Calculated properties

TlHf2N (P63/mmc) was studied in r²SCAN, where its near-Fermi-level density of states (DOS, window half-width ≈ 0.2 eV) equals 0.384 states/eV per atom.
Rb2TeO2F4 (I4/m) (-2.4% strain applied along the [001] axis) was studied in GGA-PBEsol, where its ε(0) equals 5.6.
Within PET-OMAD-S (machine-learned potential), Sn2BaTe3 (P-3m1) is found to have a polycrystalline shear modulus in the Voigt-Reuss-Hill approximation of 20.99 GPa, a VRH-averaged elastic modulus E of 52.93 GPa, a c11 of 63.15 GPa, a c12 of 17.41 GPa, a c13 of 29.42 GPa and a c33 of 52.97 GPa.
B19 TiPd (Pmma) was studied in TM, where its near-Fermi-level density of states (DOS, window half-width ≈ 0.2 eV) equals 1.171 states/eV per atom and its average Fermi velocity equals 3.040 10⁵ m/s.
Within MACE-MPA-0 (machine-learned potential), ZnNiRuY2 (Imm2) (ε_biax = +1% in the (001) plane) (remark: without LO-TO splitting) is found to have a maximum zone-center phonon frequency (no LO-TO splitting) of 188 cm-1.
Within HSE, SnCuAg (P-6m2) is found to have an atomic volume of 18.6 Å3/atom.
Within GGA-PBEsol, V2WTiGe2 (P4mm) (remark: doubtful: the cell is unstable against strain in DFT) is found to have a c11 of 210.9 GPa, a c12 of 239.9 GPa, a c13 of 129.6 GPa, a c33 of 365.6 GPa and a c44 of 86.43 GPa.
Within HSE06+D3, AgHS (Aem2) (+1.5% biaxial strain in the (100) plane, other dimensions held) is found to have a ⟨d_NN⟩ of 1.690 angstrom, a minimum first-shell coordination distance d_min of Ag of 2.374 angstrom and a longest center-to-vertex distance in the Ag coordination polyhedron of 2.374 angstrom.
SnNi3 (I4/mmm) was studied in GGA-PBEsol, where its near-Fermi-level density of states (DOS, window half-width ≈ 0.4 eV) equals 0.933 states/eV per atom.
Within r²SCANh, Ba3As2P4N8O6 (P-1) (+2.4% strain applied along the [001] axis) is found to have a calculated band gap E_g of 5.12 eV.
AlBAs2 (P-4m2) (ε_biax = -0.75% in the (001) plane) was studied in optB88-vdW, where its E(ε) − E(0) equals 1.104 meV atom⁻¹ and its avg. in-plane stress (+ = tension) equals -1.280 GPa.
HfTaSe4 (P2/m) was studied in r²SCAN+D3(BJ), where its near-Fermi-level density of states (DOS, window half-width ≈ 0.4 eV) equals 0.366 states/eV per atom and its ω_max(Γ) of the simulation cell equals 247.3 cm-1.
Within r²SCAN, SnPb3S4 (C2/m) (ε_biax = -1.5% in the (001) plane) (remark: without LO-TO splitting) is found to have a maximum zone-center phonon frequency (no LO-TO splitting) of 239 cm-1.
2H-MoTe2 (P63/mmc) (+1.5% shear strain between [1-100] and [0001]) was studied in r²SCAN+rVV10, where its E(ε) − E(0) equals 0.327 meV atom⁻¹ and its shear component of the stress tensor equals 0.271 GPa.
TaPO5 (P4/nmm) (under 10 GPa) was studied in r²SCAN, where its ε(0) equals 12.7.
In2Cu4TiMg (P4/mmm) was studied in PET-OMat-S (machine-learned potential) (remark: without LO-TO splitting), where its maximum zone-center phonon frequency (no LO-TO splitting) equals 244 cm-1.
Ni2Y (Fd-3m) was studied in TM, where its atomic volume equals 14.9 Å3/atom. As measured, it has a volume of 15.26 Å³/atom (diffraction).
Within PET-OMAD-S (machine-learned potential), ScRbO2 (P63/mmc) (+2% strain applied along the [1-100] axis) is found to have an E(ε) − E(0) of 3.296 meV atom⁻¹ and an applied uniaxial stress (σ > 0 for tension) of 3.637 GPa.
Within r²SCAN, Ga2SrO4 (C2) (at the lattice parameters of SrAl2O4) is found to have an ε(0) of 10.2. Experimentally, unstrained Ga2SrO4 (phase not stated) has a static permittivity of 9.2 (ceramic, at microwave frequency, sintered at 1275 C).
BiLu2SbO6 (R3) (ε_biax = +1% in the (0001) plane) was studied in PBEsol+D3, where its calculated band gap E_g equals 2.81 eV.
Within OFR2, AuHgBa2As2 (P-6m2) is found to have a ΔH_f of -0.85 eV atom⁻¹.
Within rVV10, PdPtS4 (P2/m) is found to have an atomic volume of 18.7 Å3/atom.
KFrBr2 (R-3m) was studied in revPBE0+SOC, where its calculated band gap E_g equals 5.84 eV.
ordered Ba0.75Ca0.25HN (I4mm) was studied in r²SCAN, where its ω_max(Γ) of the simulation cell equals 3345 cm-1.